Simulation summary

compound, symmetry, case, functional, remark, static dielectric constant ε0, experimental value
GaNaO₂, "I4̄2d, tetragonal", (100) plane strained biaxially by -1%, PBEsol, -, 7, -
InS, "Pnnm, orthorhombic", (100) plane strained biaxially by -0.5%, r²SCAN, -, 13, -
CaSrCl₄, "Cmmm, orthorhombic", -, PBEsol, -, 7, -
Al₂CuAgO₄, "P6̄m2, hexagonal", (0001) plane strained biaxially by -3.6%, PBEsol, -, 11, -
KP₃, "I4/mcm, tetragonal", -, r²SCAN, -, 8, -
Ba₂CN₂Br₂, "C2/m, monoclinic", (001) plane strained biaxially by -1%, PBEsol, -, 8, -
NbLaBa₂O₆, "C2/m, monoclinic", uniaxial strain ∥ [010]: +2%, PBEsol, -, 64, unstrained NbLaBa2O6 (C2/m): static permittivity 45 (Hakki-Coleman resonator)
Zn₄CdS₂Se₃, "R3m, rhombohedral", -, PBEsol, doubtful, 10, -